DFT results

compound, symmetry, system, observed, theory, result
ordered W0.75Mo0.25SSe, Cm, "Cl atom occupying a Se lattice site (ClSe) (site 4 of 4), 25% Cl", -, r2SCAN+rVV10, computed widest band gap in the vicinity of the Fermi level 0.334 eV; computed electronic gap between occupied and empty levels 0.000 eV
willemite-II Si3N4, -, -, Si3N4 (amorphous): band gap 5.0 eV (approximate value), r²SCAN, computed widest band gap in the vicinity of the Fermi level 4.653 eV; computed electronic gap between occupied and empty levels 4.653 eV
Gd2O2Se, P-3m1, "F atom occupying an O lattice site (FO), 25% F", "Gd2O2Se (P-3m1): optical gap 3.6 eV (roughly, at an unstated temperature, on a powder)", HSE06+D3(BJ), computed widest band gap in the vicinity of the Fermi level 2.623 eV; computed electronic gap between occupied and empty levels 0.208 eV; net magnetic moment of the simulation cell (spin only) 27 μ_B; largest local magnetic moment (spin contribution) 6.841 μ_B
ordered Mg0.5Hg0.5I2, P2_1/m, -, -, HSE06@PBE, computed widest band gap in the vicinity of the Fermi level 2.517 eV; computed electronic gap between occupied and empty levels 2.517 eV
ordered Sc0.75Al0.25N, Pmmm, "S atom occupying a N lattice site (SN) (site 2 of 3), under +0.75% of biaxial strain in the (100) plane ({110} on the underlying cubic axes), 1 in 16", -, r²SCAN, computed widest band gap in the vicinity of the Fermi level 0.562 eV; computed electronic gap between occupied and empty levels 0.000 eV
Al2PAs, R3m, "neutral P-on-Al antisite (next to 3 As and 1 P), 64-atom cell", -, r²SCAN, computed widest band gap in the vicinity of the Fermi level 0.978 eV; computed electronic gap between occupied and empty levels 0.317 eV
Ge2STe, Cm, "neutral Te-on-S antisite (site 1 of 2), 32-atom cell", -, TPSS, computed widest band gap in the vicinity of the Fermi level 0.351 eV; computed electronic gap between occupied and empty levels 0.351 eV
NaH, I4/mmm, under +1% of biaxial strain in the (001) plane, -, r²SCAN, computed widest band gap in the vicinity of the Fermi level 4.324 eV; computed electronic gap between occupied and empty levels 4.324 eV